Task: estimate the AM05 result for Sc3S2 (R-3m) (shear strain of +2.25% between the [11-20] and [0001] directions).
Answer: N(E) within ~0.2 eV of EF 0.964 states/eV per atom

Task: estimate the r²SCAN+D3(BJ) result for MgS (P4/nmm).
Answer: volume 20.1 Å³ per atom
Measurements on MgS (Fm-3m) find a volume of 17.61 Å³/atom (diffraction).

Task: estimate the r²SCAN+rVV10 result for Y2AlInBr8 (P-1).
Answer: directionally averaged hole effective mass (harmonic mean) 0.633 m_0

Task: estimate the GGA-PBEsol result for Ba2Y2Zn3Ag5 (P1).
Answer: E_f -0.23 eV/atom

Q: What does GGA-PBEsol give for CuCNTe (P6_3mc) (remark: doubtful)?
A: The average distance from the Te site to the atoms in its nearest-neighbour shell is 2.062 Å.

Task: estimate the PET-OMat-S (machine-learned potential) result for ZrNi2In3 (P6/mmm) (remark: without LO-TO splitting).
Answer: highest phonon wavenumber at q = 0 (without LO–TO splitting) 274 cm^-1

Task: estimate the r²SCAN result for Li2SiSe3 (Cc).
Answer: calculated Eg 3.06 eV

Q: What does r²SCAN+D3(BJ)-ATM+SOC give for Pt6MgAl (Fm-3m)?
A: The E_f is -0.65 eV/atom.

Task: estimate the PET-OMAD-S (machine-learned potential) result for Ba3SSe2 (C2/c).
Answer: E_f -2.05 eV/atom

Task: estimate the GGA-PBEsol result for LuRu2Ga2B (P4/mmm).
Answer: lowest optical phonon frequency at Γ (imaginary shown as negative) 34.47 cm^-1, ρab (phonon-limited, 300 K) 30.34 μΩ-cm, ρph(300 K) along c 31.50 μΩ-cm, λ 0.321 and electronic mean free path at T = 300 K 7.730 nm

Task: estimate the PET-MAD-S 1.6 (machine-learned potential) result for LuZrCu2Ga2 (P-6m2).
Answer: elastic stiffness c44 63.68 GPa, ν_VRH 0.265, speed of sound (longitudinal, polycrystalline) 4.483 km/s, transverse wave speed cT in a polycrystalline solid 2.534 km/s and θD from elastic constants 324.9 K

Q: What does PET-OMat-S (machine-learned potential) give for Sc2SnSe2S2 (Cm)?
A: The transverse wave speed cT in a polycrystalline solid is 2.607 km/s and the θD from elastic constants is 293.9 K.

Q: What does PET-OMAD-S (machine-learned potential) give for HgCu4 (I4/m)?
A: The G_VRH is 34.66 GPa, the Young's modulus (Voigt–Reuss–Hill average) is 95.97 GPa, the elastic stiffness c11 is 179.7 GPa, the elastic stiffness c12 is 104.4 GPa, the elastic stiffness c13 is 130.0 GPa and the elastic stiffness c33 is 158.3 GPa.

Q: What does GGA-PBEsol give for Pt3CuAl2 (P3m1) (biaxial ε∥ = +3.6%, (0001) plane)?
A: The volume is 15.1 Å³ per atom.

Q: What does r²SCAN give for RbCsCaH4 (I4mm)?
A: The volume is 22.4 Å³ per atom.

Q: What does r²SCAN give for chalcopyrite MgSiP2 (I-42d) (uniaxial [110] strain of +2%)?
A: The lowest optical phonon frequency at Γ (imaginary shown as negative) is 133.9 cm^-1, the average high-frequency dielectric constant is 7.755 and the n_avg (long-wavelength limit, mean over directions) is 2.785.
Experiment gives unstrained MgSiP2 (I-42d) an electronic permittivity of 7.622 (single crystal, along c, ellipsometry).

Q: What does GW (G₀W₀@r²SCAN) give for Cs2CaCd2Te4 (C2/m)?
A: The calculated Eg is 2.82 eV.

Task: estimate the TPSS result for Cd4Hg2S4TeSe (P1) (remark: doubtful: it includes the strain energy of another functional's geometry).
Answer: E_f -0.40 eV/atom

Task: estimate the DD-RSH-CAM result for Ga2AlP3 (C222).
Answer: calculated Eg 2.33 eV

Q: What does GGA-PBEsol give for CoNiGeSi3 (R3m) (+1.6% [0001] uniaxial strain, lateral dimensions fixed)?
A: The N(E) within ~0.2 eV of EF is 0.197 states/eV per atom, the strain energy per atom is 2.635 meV/atom and the σ_uniaxial (tensile > 0) is 4.155 GPa.

Task: estimate the r²SCAN result for Na2MgHfTe4 (P2/m).
Answer: directionally averaged hole effective mass (harmonic mean) 0.317 m_0

Q: What does r²SCAN0 give for K2Pt3Se4 (Fmmm)?
A: The volume is 26.2 Å³ per atom.

Q: What does evGW@r²SCAN give for Ba3Sc2Cu2O5S2 (I4/mmm) (-2.25% [001] uniaxial strain, lateral dimensions fixed)?
A: The calculated Eg is 3.17 eV.
As measured, unstrained Ba3Sc2Cu2O5S2 (I4/mmm) has a band gap of 3.24 eV (powder, diffuse reflectance).

Task: estimate the GGA-PBEsol result for In3AsS3 (Cm) (uniaxial [001] strain of +4.5%).
Answer: strain energy per atom 7.596 meV/atom and σ_uniaxial (tensile > 0) 1.965 GPa

Task: estimate the r²SCAN result for Li2MgZnN2 (R3m) (shear strain of +1.5% between the [11-20] and [1-100] directions).
Answer: mean nearest-neighbour distance 2.086 Å, smallest first-neighbour distance of zinc 2.097 Å and first-shell Zn bond distance (max.) 2.433 Å

Q: What does GGA-PBEsol give for Mo2O3 (R-3c) (uniaxial [11-20] strain of +1.5%) (remark: without LO-TO splitting)?
A: The highest phonon wavenumber at q = 0 (without LO–TO splitting) is 719 cm^-1.

Q: What does r²SCAN give for K2SnHfTe3Se (Pm)?
A: The E_f is -1.03 eV/atom.

Task: estimate the N12 result for LiCd2InTe2Se2 (Fmm2).
Answer: directionally averaged hole effective mass (harmonic mean) 0.284 m_0, G_VRH 14.23 GPa, Young's modulus (Voigt–Reuss–Hill average) 37.52 GPa, highest Γ-point phonon frequency of the simulation cell 298.8 cm^-1, mixing energy relative to LiCd2InTe4 and LiCd2InSe4 in the I-42m structure 11.32 meV/atom and ν_VRH 0.318

Q: What does HSE give for PdGeTe (F-43m)?
A: The N(E) within ~0.2 eV of EF is 0.103 states/eV per atom, the G_VRH is 22.33 GPa, the Young's modulus (Voigt–Reuss–Hill average) is 61.85 GPa, the elastic stiffness c11 is 127.0 GPa, the elastic stiffness c12 is 71.13 GPa and the elastic stiffness c44 is 19.22 GPa.

Task: estimate the r²SCAN result for In4GaP4Sb (Imm2) (pressurized to 3 GPa).
Answer: lowest optical phonon frequency at Γ (imaginary shown as negative) 33.04 cm^-1

Task: estimate the PBEsol+SOC result for Be2CdHgTe4 (I-4).
Answer: volume 27.3 Å³ per atom

Task: estimate the SevenNet-l3i5+D3(BJ) (machine-learned potential) result for Cu2AlBSe4 (I-4).
Answer: elastic stiffness c44 32.12 GPa, ν_VRH 0.345, speed of sound (longitudinal, polycrystalline) 4.498 km/s, transverse wave speed cT in a polycrystalline solid 2.190 km/s and θD from elastic constants 274.6 K